Calculated properties

In$_{8}$P$_{3}$As$_{5}$ (Amm2, no. 38), ordered, space group Amm2, 42% unlike pairs by GGA-PBEsol -> atomic volume 27.1 Å³ per atom
MgZnO2 (P3m1), +3% biaxial strain in the (0001) plane by rigid-ion Morse (force field) (remark: doubtful: it relaxed to a cell whose proportions differ from the given one's by over 8%) -> atomic volume 10.6 Å³ per atom
Ta$_{5}$Ge$_{3}$ (I4/mcm, no. 140), -0.5% isotropic strain within the (001) plane by GGA-PBE -> atomic volume 16.7 Å³ per atom
SnGe$_{2}$Sb$_{2}$S$_{6}$ (R3m, no. 160) by optB88-vdW -> atomic volume 24.5 Å³ per atom
MnCoTe$_{2}$S$_{2}$ (Pm, no. 6), +1.2% isotropic strain within the (001) plane by GGA-PBE (remark: doubtful) -> atomic volume 19.1 Å³ per atom
LiInTe2 (P3m1) by r²SCAN -> atomic volume 33.2 Å³ per atom
ZrTi3O8 (C222) by GGA-PBEsol -> atomic volume 12.1 Å³ per atom
Rb$_{3}$Na$_{2}$Br$_{5}$ (I4/mmm, no. 139), +4.5% isotropic strain within the (001) plane by r2SCAN+D3(BJ) -> atomic volume 38.2 Å³ per atom
BP (P63/mmc) by LDA -> atomic volume 15.3 Å³ per atom; vs lab value: BP (F-43m): volume 11.77 Å³/atom (diffraction)
galena (PbS), starting from the Pmmn structure by GGA-PBEsol -> atomic volume 25.7 Å³ per atom; vs lab value: volume 25.91 Å³/atom (150 K, diffraction)
InGa$_{2}$AlS$_{6}$ (R3, no. 146) by SevenNet-l3i5 (machine-learned potential) -> atomic volume 19.5 Å³ per atom
B1 RbBr, pressurized to 2 GPa by r²SCAN -> atomic volume 37.3 Å³ per atom; vs lab value: RbBr (Fm-3m) at ambient pressure: volume 40.65 Å³/atom (diffraction)
Mg$_{3}$As$_{2}$ (Pn$\bar{3}$m, no. 224) by SCAN -> atomic volume 23.2 Å³ per atom; vs lab value: volume 22.70 Å³/atom (diffraction)
InAlN$_{2}$ (P3m1, no. 156), uniaxial [0001] strain of +2% by GGA-PBE -> atomic volume 13.4 Å³ per atom
Ba$_{2}$HfPbO$_{6}$ (P4/mmm, no. 123) by PET-MAD-S 1.6+D3(BJ) (machine-learned potential) -> atomic volume 15.1 Å³ per atom
MgAl (R$\bar{3}$m, no. 166) by MEAM (force field) -> atomic volume 19.9 Å³ per atom